With BEEF-vdW, we obtain for LaFeO3 (Imma) a calculated E_gap of 0.00 eV.
With r²SCAN, we obtain for Cd5SSe3Te (R3m) (under uniaxial strain of +1.2% in the [11-20] direction) a calculated E_gap of 0.37 eV.
With rev-vdW-DF2, we obtain for cadmium oxide (P3_221) (at the lattice parameters of HgO) an average nearest-neighbor distance ⟨dNN⟩ of 2.317 Å and a mean distance between the cadmium site and the 2 closest atoms of 2.317 Å.
With r²SCAN, we obtain for Ta2AgPdAl2 (C2/m) (at the lattice parameters of Ta2CuPdAl2) (remark: without LO-TO splitting) a highest optical phonon frequency at Γ of 518 cm-1.
Calculations on strontium peroxide (Immm) (under uniaxial strain of +1% in the [100] direction) with HSE yield a volume of 15.4 A^3/atom. Experiment gives unstrained SrO2 (I4/mmm) a volume of 13.76 Å³/atom (diffraction).
Calculations on Mg2Au3Sb (P-3m1) with optPBE-vdW yield a formation enthalpy of -0.39 eV per atom.
With DFT-LDA, we obtain for chalcopyrite copper aluminum disulfide (remark: doubtful: the result may owe much to the strain of another method's geometry) a calculated E_gap of 1.66 eV. When CuAlS2 (I-42d) is measured, the band gap is 3.49 eV (chalcopyrite, 300 K, direct, electroreflectance).
Calculations on Cs2RbAsF6 (Fm-3m) with HSE (remark: without LO-TO splitting) yield a highest optical phonon frequency at Γ of 479 cm-1.
With r²SCAN, we obtain for Mo4W3Al (Pmmm) a density of states N(E) averaged over approximately EF ± 0.2 eV of 0.747 states/eV per atom.
Calculations on V2MoAl (P42/mmc) with HSE yield a calculated E_gap of 0.00 eV.
Calculations on Pt5Pd (Cmmm) with GGA-PBEsol yield a Debye temperature from elastic constants of 252.9 K.
With AM05, we obtain for Mg3Sc2Ru (P4/mmm) (remark: without LO-TO splitting) a highest optical phonon frequency at Γ of 295 cm-1.
Calculations on ZrVWSi6 (Fmm2) with HSE yield a calculated E_gap of 0.00 eV.
Calculations on In3Ga2B2As7 (R3m) (at the lattice parameters of In3Ga2B2P7) with r²SCAN yield a frequency of the lowest Γ-point optical mode (negative values denote imaginary frequencies) of 23.73 cm-1.
With rVV10, we obtain for TiMoS2Se2 (P-6m2) a frequency of the lowest Γ-point optical mode (negative values denote imaginary frequencies) of 26.51 cm-1.
Calculations on Al6As5Sb (P3m1) with GFN1-xTB (tight binding) (remark: without LO-TO splitting) yield a highest optical phonon frequency at Γ of 411 cm-1.